First-principles data

[HSEsol] CsLuI4 (I41/a): calculated direct gap E_g^dir = 4.94 eV, D_calc = 4.45 g/cm³, formation energy with respect to competing phases = 117 meV atom⁻¹
[r²SCAN+rVV10] V2O5 (Fdd2): calculated direct gap E_g^dir = 2.93 eV [experiment: V2O5 (Pmmn): smallest direct gap = 2.3 eV (powder, diffuse reflectance)]
[r²SCAN] tetragonal BiMnNa (P4/nmm): calculated direct gap E_g^dir = 0.87 eV
[HSE06] Na5LiO3 (P-3m1): calculated direct gap E_g^dir = 3.70 eV
[HSE06] orthorhombic BaCl3Cs (Cmcm): calculated direct gap E_g^dir = 6.62 eV
[HSE06] triclinic Ge2LiNa7O8 (P1): calculated direct gap E_g^dir = 4.86 eV
[HSE06] triclinic AgFe3Se5 (P1): calculated direct gap E_g^dir = 1.59 eV
[r²SCAN] trigonal N2SrZn2 (P-3m1): calculated direct gap E_g^dir = 0.94 eV [experiment: band gap = 1.6 eV (powder)]
[r²SCAN] tetragonal AlO6ReRu (P4_2nm): calculated direct gap E_g^dir = 0.30 eV
[HSE06] PdI2Br (C2): calculated direct gap E_g^dir = 0.61 eV
[HSE06] orthorhombic Br3Cu2Rb (Cmcm): calculated direct gap E_g^dir = 3.40 eV
[HSE06] orthorhombic Cl6SnSr2 (Immm): calculated direct gap E_g^dir = 4.69 eV
[HSEsol] tetragonal strontium hydride iodide (P4/nmm): calculated direct gap E_g^dir = 4.06 eV, calculated E_g (with SOC) = 3.83 eV, D_calc = 4.67 g/cm³, formation energy with respect to competing phases = -41 meV atom⁻¹ [experiment: density = 4.43 g/cm³ (PbClF type, 298 K)]
[HSE06] RbCuCl2 (C2/m): calculated direct gap E_g^dir = 4.91 eV
[PBE] monoclinic LaO6Sc2Y (P2_1/m): calculated direct gap E_g^dir = 4.06 eV
[HSEsol] orthorhombic yttrium(III) telluride (Fddd): calculated direct gap E_g^dir = 1.07 eV, D_calc = 5.49 g/cm³, formation energy with respect to competing phases = -83 meV atom⁻¹
[HSE06] AlOI (Pca21): calculated direct gap E_g^dir = 2.80 eV
[HSE06] trigonal LaO6ScTe (P312): calculated direct gap E_g^dir = 5.19 eV, D_calc = 5.36 g/cm³, formation energy with respect to competing phases = 2 meV atom⁻¹
[r²SCAN+rVV10] orthorhombic BaBiF6 (C222): calculated direct gap E_g^dir = 1.32 eV
[HSE06] Cs3TaS4 (I-43m): calculated direct gap E_g^dir = 3.68 eV
[r²SCAN+rVV10] monoclinic strontium yttrium ruthenate (P2_1/c): calculated direct gap E_g^dir = 1.28 eV
[r²SCAN] B-tantalum pentoxide: calculated direct gap E_g^dir = 3.85 eV [experiment: Ta2O5 (Amm2): band gap = 4.0 eV (powder, diffuse reflectance)]
[rev-vdW-DF2] trigonal Au3KO2 (P-3m1): calculated direct gap E_g^dir = 2.21 eV
[r²SCAN] orthorhombic CsCu2I3 (Cmcm): calculated direct gap E_g^dir = 2.63 eV